DFT results

r²SCAN predicts that the (010) surface of ScBi3O6 [P21/c] (12.3 Å film) (remark: doubtful: the cell isn't fully relaxed) has an ionization energy of 5.7 eV.

PBEsol gives a neutral vacancy on the Pt sublattice (V_Pt) (site 3 of 3) in La2Pt4AuSn3 [P-4m2] (30-atom cell) an average nearest-neighbor outward relaxation at the defect site of -0.069 Å and a maximum atomic displacement in the host lattice of 0.211 Å.

vdW-DF-cx predicts that a substitutional Pt impurity at the In site (Pt_In) (site 1 of 2) in bixbyite indium(III) oxide [Ia-3] (1 in 16) (remark: doubtful: it includes the strain energy of another functional's geometry) has an energy of substitution of 3.1 eV.

PBEsol predicts that a PdBiAs(001) slab [P213] (9.5 Å film) has a mean density of states in a window of roughly ±0.2 eV centred on EF of 0.453 states/eV per atom.

HSE12 gives a two-dimensional crystal of bismuth selenoiodide [P21/m] (2 layers) an electron affinity (EA) of 4.4 eV. When BiSeI (Pnma) is measured, the electron affinity is 4.1 eV (film, UPS ionisation energy minus the measured optical gap).

PBEsol predicts that In2Ga2AlAs3Sb2 [Cm] has a calculated E_gap of 0.0 eV.

PBEsol predicts that an Au3Ge2(100) slab [P-1] (4.9 Å film) has an E_vac − EF of 4.9 eV.

r²SCAN predicts that neutral interstitial H (H_i) in Mn2CuGe [P4/mmm] (32-atom cell) has a mean density of states in a window of roughly ±0.4 eV centred on EF of 0.599 states/eV per atom, a DOS spin polarization near EF of -29.78 %, a total spin moment ms of the cell of 50.19 μB and a highest spin magnetic moment among all atomic sites of 3.329 μB.

PBEsol predicts that a neutral Pd-on-Al antisite (10-fold site) in SrPd4Al8 [C2/m] (26-atom cell, from the pure elements) has a formation energy E_f of -0.2 eV.

optPBE-vdW predicts that a substitutional P impurity at the Se site (P_Se) in SnGeSeTe [Cm] (1 in 9) has a calculated energy of the lowest unoccupied state relative to the highest occupied state of 0.000 eV.

OFR2 predicts that Ni10PbSiAs2 [I4/mmm] (remark: doubtful: it includes the strain energy of another functional's geometry) has an excess enthalpy over a mechanical mixture of P4/mmm Ni5PbAs and P4/mmm Ni5SiAs of 22.02 meV per atom.

HSE06 gives half-Heusler ErAuSn a magnetic moment of 1.0 μB per atom.